Calculated properties

compound; system; method; computed smallest direct gap [eV]; experiment
CuPt-ordered In0.5Al0.5P; -1.2% (0001) biaxial strain; PW91; 1.830; In0.5Al0.5P (zincblende random alloy, F-43m): smallest direct gap 2.6 eV (film, low-temperature optical absorption)